Computed values

Formula; Symmetry; System; Functional; Remark; Result; measured
intermetallic SrBaAgBi; F-43m, No. 216; -; LDA; -; minimum optical phonon frequency ω_min at the Γ point (imaginary modes negative) 53.69 cm-1; -
Ga7P6Sb; R3m, No. 160; -; HISS; -; CBM effective mass 0.31 m₀; -
intermetallic Ti2RuNiAl2; P-6m2, No. 187; -; LDA; -; DOS near E_F (about ±0.2 eV) 0.781 states/eV per atom; -
Zr2N (zirconium nitride); P4_2/mnm, No. 136; -; WC; -; DOS near E_F (about ±0.2 eV) 0.506 states/eV per atom; -
Ba2ZnO2BrCl; Cm; -; WC; -; theoretical bandgap energy 3.69 eV; -
NaMg2AlS4 (sodium magnesium aluminum sulfide); I-42m, No. 121; (100) in-plane biaxial strain of +1.2%; PBEsol; -; average volume per atom 22.7 Å³ per atom; -
Na2ThAs2 (sodium thorium arsenide); P-3m1, No. 164; -; r²SCAN; doubtful; directionally averaged hole effective mass (harmonic mean) 0.999 m₀; -
SrAgZnGe2 (strontium silver zinc germanide); I-4m2, No. 119; -; r²SCAN; -; "volumetric mass density 6.471 g cm⁻³; average nearest-neighbor distance 2.723 Å; lattice parameter along the a axis 4.379 Å; unit-cell edge length c 10.87 Å; mean bond length between the Zn site and its 4 nearest neighbours 2.635 Å"; -
Mg2SiO4; Fddd; -; rigid-ion Morse (force field); -; average volume per atom 10.9 Å³ per atom; Mg2SiO4 (Pnma): volume 10.37 Å³/atom (295 K, diffraction)
Sr5Se4Te; Immm; +3.6% uniaxial strain along [001], other dimensions held; r²SCAN; -; static ε_r 11.8; -
alpha-elemental tin; -; -; MS0; -; average volume per atom 35.2 Å³ per atom; volume 34.19 Å³/atom (diffraction)
TlPS2TeSe; P1; -; LDA; -; heat of formation -0.13 eV per atom; -
Ti2Rh4SiGe; Cmmm, No. 65; (001) in-plane biaxial strain of +0.75%; HISS; without LO-TO splitting; top zone-centre optical mode 378 cm-1; -
vanadium digermanide; I4/mmm, No. 139; -; LDA; -; heat of formation -0.22 eV per atom; -
Bi4Sb2S3; P-3m1; +0.75% biaxial strain in the (0001) plane; DD-r²SCANH; -; theoretical bandgap energy 0.66 eV; -
V4Cr2N3 (vanadium chromium nitride); C2, No. 5; at the lattice parameters of Nb2V4N3; PBEsol; -; "DOS near E_F (about ±0.2 eV) 0.948 states/eV per atom; spin polarisation near the Fermi level 14.52 %; maximum local spin moment 0.796 μB"; -
Li8SF6; R-3, No. 148; -; HSE06; -; theoretical bandgap energy 6.25 eV; -
Hf2ZrTiS4Se4; P1, No. 1; -; RS-DDH; -; theoretical bandgap energy 0.78 eV; -
MgCuAl; Cmcm; -; PBEsol; -; average volume per atom 16.2 Å³ per atom; -
Ba2LaZrO6 (barium lanthanum zirconium oxide); C2/m, No. 12; at a pressure of 8 GPa; r²SCAN; -; minimum optical phonon frequency ω_min at the Γ point (imaginary modes negative) 73.18 cm-1; -
intermetallic Ca5Ag; P4/mmm, No. 123; -; HSE06; -; theoretical bandgap energy 0.00 eV; -
InAl2N3 (indium aluminum nitride); P3m1, No. 156; -1% strain applied along the [0001] axis; r²SCAN; -; "minimum optical phonon frequency ω_min at the Γ point (imaginary modes negative) 111.7 cm-1; directionally averaged lattice thermal conductivity κ_L at 300 K 82.77 W/(m K); lattice thermal conductivity perpendicular to the c axis at 300 K 102.3 W/(m K); lattice thermal conductivity κ_L along c at 300 K 43.75 W/(m K); lattice thermal conductivity (κ_xx + κ_yy + κ_zz)/3 at 300 K with one isotope per element 83.29 W/(m K)"; -
rutile germanium oxide; P4_2/mnm, No. 136; +0.8% strain applied along the [110] axis; r²SCAN; -; average transverse strain -0.088 %; -
chalcopyrite MgSiN2; I-42d; at 10 GPa; r²SCAN0; -; theoretical bandgap energy 5.93 eV; MgSiN2 (wurtzite-type superstructure, orthorhombic, Pna21) at ambient pressure: band gap 5.6 eV (powder, X-ray absorption and emission spectroscopy)
FrRbSe4; C2/m; -; PBEsol; -; average volume per atom 33.4 Å³ per atom; -
IrAu3; I4/mmm; -; r²SCAN; -; average volume per atom 16.6 Å³ per atom; -
intermetallic MnRh2Sn; I4/mmm, No. 139; -; rev-vdW-DF2; -; total magnetic moment per atom 0.00 μB per atom; MnRh2Sn (Heusler, Fm-3m): saturation moment per atom 0.775 μB (5 K)
AlGa2NO7; Cm; -; PBEsol; -; heat of formation -1.56 eV per atom; -
KNaYScSe4; P2/m, No. 10; -; r²SCAN+D3(BJ); -; average volume per atom 25.8 Å³ per atom; -
YbCd2Sb2; P-3m1; -; PBEsol; -; DOS near E_F (about ±0.2 eV) 1.103 states/eV per atom; -
YScInN3 (yttrium scandium indium nitride); P3m1, No. 156; (10-10) in-plane biaxial strain of -2.25%; SG4; -; theoretical bandgap energy 1.03 eV; -
Sr3CaPb2Sn2O12; P1, No. 1; -; HSE06; -; heat of formation -1.98 eV per atom; -